First-principles data

Q: What does HSE06 hybrid DFT give for a (010)-oriented surface of GaAl4As2Sb3 (space group Cm) (4.2 Å film)?
A: The calculated E_g^dir is 2.174 eV.

Q: What does HSE06 hybrid DFT give for a (11-20)-oriented surface of In3GaPAs3 (space group P3m1) (10.5 Å film)?
A: The calculated E_g^dir is 1.616 eV.

Task: estimate the HSE06 hybrid DFT result for a (11-20)-oriented surface of CaGeO3 (calcium metagermanate) (space group R-3) (10.3 Å film).
Answer: calculated E_g^dir 4.811 eV

Q: What does HSEsol give for a (110) surface slab of Cs2NaScH6 (about 9 Å thick)?
A: The calculated E_g^dir is 3.912 eV.

Q: What does HSE12s give for a (10-10)-oriented surface of Li3LaAs2 (space group P-3m1) (18.7 Å film)?
A: The calculated E_g^dir is 0.838 eV.

Q: What does DFT (PBEsol) give for the (110) surface of chalcopyrite CuGaSe2 (space group I-42d) (7.9 Å film)?
A: The calculated E_g^dir is 1.110 eV.
In experiments on bulk CuGaSe2 (I-42d), the band gap is 1.65 eV (optical absorption).

Q: What does DFT (PBEsol) give for MgHg2Te3 (space group Cc)?
A: The calculated E_g^dir is 0.241 eV.

Q: What does HSEsol give for a (11-20)-oriented surface of TaAlN2 (space group P3m1) (6.2 Å film)?
A: The calculated E_g^dir is 1.118 eV.